Computed values

Compound, Symmetry, Functional, Remark, E_form [eV per atom], measured
tetragonal intermetallic LaNiGa3, I4mm, AM05, -, -0.65, -
hexagonal yttrium gold boride YAu3B2, P6/mmm, DFT-PBEsol, -, 0.08, -
rhombohedral Li2CdGeBr6, R3, r2SCAN+D3(BJ), doubtful: it includes the strain energy of another functional's geometry, -1.33, -
cubic intermetallic HfVW2, F-43m, WC, -, 0.05, -
HfCuAg3Zn, R3m, DFT (LDA), doubtful: it includes the strain energy of another functional's geometry, 0.11, -
Ge2Sn3S4Se6, P3m1, PET-OMat-S+D3(BJ) (machine-learned potential), -, -0.33, -
triclinic In4SiGe3O14, P1, DFT-PBEsol, -, -1.83, -
HgV2O6, Amm2, DFT-r2SCAN, -, -1.94, -
trigonal intermetallic Pt3Au2, P-3m1, WC, -, 0.07, -
tetragonal IrPtRu2Ni4Si4, I4mm, DFT-HSE06, doubtful, -0.62, -
rhombohedral barium nickel fluoride BaNiF6, R-3, DFT-PBEsol, -, -2.45, -
trigonal Cd4SeTe3, P3m1, DFT-r2SCAN, -, -0.60, -
Ti2PtLiIn2, P-6m2, DFT-r2SCAN, -, -0.39, -
Ti4Ir, I4/m, SOGGA, -, -0.44, -
chalcostibite CuSbS2, -, mBEEF, doubtful: it includes the strain energy of another functional's geometry, -0.24, "formation enthalpy -127 kJ/mol (at 298 K, by electromotive force measurements)"
rhombohedral Pb3Cl3IBr2, R3, DFT (LDA), -, -1.17, -
tetragonal intermetallic MgZr2Ir3, P4/mmm, PET-OMAD-S (machine-learned potential), -, -0.73, -
TiIrPtFe, Pmmm, optB88-vdW, -, -0.64, -
Mg2HfRh4In, P4/mmm, DFT-PBEsol, -, -0.70, -
triclinic rubidium zinc fluoride Rb3ZnF6, P-1, vdW-DF-C09, -, -2.63, -
orthorhombic rubidium lithium copper bromide RbLiCu2Br4, I222, DFT-r2SCAN, -, -1.19, -
trigonal PbCd2SSe2, P-3m1, PET-MAD-S 1.6 (machine-learned potential), -, -0.68, -
ZrSi2O6, P-31m, DFT (LDA), -, -3.31, -
HgPb3Se4, P-43m, r2SCAN+rVV10+SOC, -, -0.24, -
tetragonal intermetallic NiCu3, I4/mmm, DFT (LDA), doubtful: it includes the strain energy of another functional's geometry, 0.02, -
trigonal Ta2W3CN4, P3m1, r2SCAN+D3(BJ), -, -0.72, -
TaSi, P-6m2, r2SCAN+D3(BJ)-ATM, -, -0.28, -
Ag2AsOF5, Imm2, DFT-HSE06, -, -1.60, -
grossite CaAl4O7, -, DFT (LDA), doubtful: it includes the strain energy of another functional's geometry, -3.32, formation enthalpy -4025.8 kJ/mol (298 K)
orthorhombic In3AlP2As2, Amm2, AM05, doubtful: it includes the strain energy of another functional's geometry, -0.26, -
rhombohedral Ba3Zn3AsP2H3, R3, SG4, doubtful: it includes the strain energy of another functional's geometry, -0.69, -
TaIrPdNi, I-4m2, DFT (LDA), doubtful: it includes the strain energy of another functional's geometry, -0.45, -